DFT results

Calculations on CaLaMgTaO6 [P21] with r2SCANh yield a theoretical minimum direct energy gap of 5.82 eV, a theoretical band gap in the presence of spin-orbit coupling of 5.73 eV, a mass density of 6.50 g/cc and a decomposition energy ΔE_d (compound minus competing phases) of -27 meV/atom. With HSE06, we obtain for Sr3Se2S [Cc] a theoretical minimum direct energy gap of 3.71 eV and a theoretical band gap in the presence of spin-orbit coupling of 3.63 eV. Calculations on yttrium oxyorthogermanate (Y2GeO5) [C2/c] with HSE06 yield a theoretical minimum direct energy gap of 5.87 eV and a theoretical band gap in the presence of spin-orbit coupling of 5.86 eV. With HSE06, we obtain for SnAg2Te2Se [Cc] a theoretical minimum direct energy gap of 0.31 eV. With HSE06, we obtain for HgAg2GeS4 [I-42m] a theoretical minimum direct energy gap of 1.25 eV. With HSE06, we obtain for orthorhombic ruthenium sesquisilicide a theoretical minimum direct energy gap of 1.09 eV. In experiments on it, the band gap is 1.08 eV (orthorhombic, resistivity vs temperature). Calculations on Be3ZnO4 [I-42m] with r²SCAN yield a theoretical minimum direct energy gap of 5.14 eV. Calculations on Ga2Ag2Se3S [C2] with HSE06 yield a theoretical minimum direct energy gap of 1.59 eV, a mass density of 5.35 g/cc and a decomposition energy ΔE_d (compound minus competing phases) of 3 meV/atom. Calculations on TaZnO3 [P-31m] with HSEsol yield a theoretical minimum direct energy gap of 2.90 eV, a mass density of 6.36 g/cc and a decomposition energy ΔE_d (compound minus competing phases) of 122 meV/atom. Calculations on ZnMnSi2O6 [C2/c] with r2SCAN+U yield a theoretical minimum direct energy gap of 2.93 eV. With HSE06, we obtain for strontium disulfide (SrS2) [I4/mcm] a theoretical minimum direct energy gap of 3.04 eV. With HSE06, we obtain for Cu2MnSiS4 [I-4] a theoretical minimum direct energy gap of 2.81 eV. With HSE06, we obtain for Nb2Cs3Cl9 [P63/mmc] a theoretical minimum direct energy gap of 1.32 eV. Calculations on alpha-CaAlF5 [C2/c] with HSE06 yield a theoretical minimum direct energy gap of 9.70 eV. Calculations on LiSrTa2O6F [Imma] with HSE06 yield a theoretical minimum direct energy gap of 5.62 eV. Calculations on moissanite-6H (silicon carbide) with HSE06 yield a theoretical minimum direct energy gap of 4.12 eV. Measurements on SiC (3C, F-43m) find a smallest direct gap of 6.0 eV (298 K). Calculations on LiTaTeO6 [R3] with r²SCAN yield a theoretical minimum direct energy gap of 3.55 eV. Calculations on BiMgBaF [P4/nmm] with HSE06 yield a theoretical minimum direct energy gap of 1.50 eV. As measured, BiMgBaF (P4/nmm) has a band gap of 0.9 eV (LaOAgS-type (1111) tetragonal, powder, diffuse reflectance). With HSE06, we obtain for ScBiS3 [R3c] a theoretical minimum direct energy gap of 2.43 eV. Calculations on Bi3AsTe6 [R3m] with HSE06 yield a theoretical minimum direct energy gap of 0.65 eV. With HSEsol, we obtain for Er3CsSe5 [Pnma] (remark: 4f levels left out) a theoretical minimum direct energy gap of 2.15 eV and a theoretical band gap in the presence of spin-orbit coupling of 2.02 eV. With HSE06, we obtain for W3ZnK4O12 [P212121] a theoretical minimum direct energy gap of 6.14 eV, a theoretical band gap in the presence of spin-orbit coupling of 6.07 eV, a mass density of 3.83 g/cc and a decomposition energy ΔE_d (compound minus competing phases) of 27 meV/atom. With HSE06, we obtain for Sr4Se3S [R-3m] a theoretical minimum direct energy gap of 3.70 eV. Calculations on strontium pyrotantalate (Sr2Ta2O7) [Cmcm] with r2SCANh yield a theoretical minimum direct energy gap of 4.33 eV, a theoretical band gap in the presence of spin-orbit coupling of 4.29 eV, a mass density of 7.03 g/cc and a decomposition energy ΔE_d (compound minus competing phases) of -12 meV/atom. In experiments on it, the band gap is 4.6 eV and the band gap is 4.6 eV (powder). Calculations on scheelite-type strontium molybdate [I41/a] with r²SCAN yield a theoretical minimum direct energy gap of 4.16 eV. Calculations on antifluorite lithium telluride with HSE06 yield a theoretical minimum direct energy gap of 4.04 eV. With HSE06, we obtain for SnTi3O8 [P2/m] a theoretical minimum direct energy gap of 3.50 eV, a theoretical band gap in the presence of spin-orbit coupling of 3.50 eV, a mass density of 5.04 g/cc and a decomposition energy ΔE_d (compound minus competing phases) of 39 meV/atom. Calculations on HfHg3Se2Cl6 [P21/c] with HSE06 yield a theoretical minimum direct energy gap of 4.01 eV. Calculations on BiLaO3 [R3c] with HSE06 yield a theoretical minimum direct energy gap of 4.50 eV. Calculations on Cs2SmF5 [Pnma] with HSE06 (remark: 4f levels left out) yield a theoretical minimum direct energy gap of 8.69 eV. With HSE06, we obtain for gallium antimonate (GaSbO4) [Cmmm] a theoretical minimum direct energy gap of 3.05 eV. With HSE06, we obtain for HfCa6O8 [Fm-3m] a theoretical minimum direct energy gap of 5.85 eV, a theoretical band gap in the presence of spin-orbit coupling of 5.80 eV, a mass density of 4.19 g/cc and a decomposition energy ΔE_d (compound minus competing phases) of 3 meV/atom.